[r2SCAN+rVV10] CaInBi2 [P4/mmm]: ΔEf = -0.5 eV per atom
[r2SCAN meta-GGA] Ca2Pd3AgSb4 [P-4m2]: ΔEf = -0.7 eV per atom
[r2SCAN+rVV10] RbMgZnBr5 [C2/c]: ΔEf = -1.5 eV per atom
[r2SCAN+rVV10] Cd2AsCl [Pmma]: ΔEf = -0.6 eV per atom
[r2SCAN meta-GGA] Mg3CuAu12 [P4/mmm]: ΔEf = -0.3 eV per atom
[r2SCAN meta-GGA] YZrIrO6 [P-31c]: ΔEf = -2.6 eV per atom
[r2SCAN+U] Ba3NiSb2O9 [P-3m1]: ΔEf = -2.3 eV per atom
[r2SCAN meta-GGA] V2Ru5Rh [I4/mmm]: ΔEf = -0.1 eV per atom
[r2SCAN meta-GGA] Zr4AuZn5 [C2/m]: ΔEf = -0.3 eV per atom
[r2SCAN meta-GGA] Mg5Au3 [P63/mcm]: ΔEf = -0.5 eV per atom
[r2SCAN meta-GGA] MoZnAl2 [I-4m2]: ΔEf = -0.3 eV per atom
[r2SCAN+rVV10] Ba2Pd3InSb4 [P-4m2]: ΔEf = -0.8 eV per atom
[r2SCAN+rVV10] RuC4O4 [Ibam]: ΔEf = -0.7 eV per atom; vs observed: Ru3(CO)12 (P21/c): formation enthalpy -1920 kJ/mol (298 K, high-temperature microcalorimetry)
[r2SCAN+rVV10] NaTl2AcBr6 [P21/c]: ΔEf = -1.6 eV per atom
[r2SCAN meta-GGA] V3MnGa2C2 [P3m1]: ΔEf = -0.5 eV per atom
[r2SCAN+rVV10] Cs2RbH3 [I4/mmm]: ΔEf = -0.3 eV per atom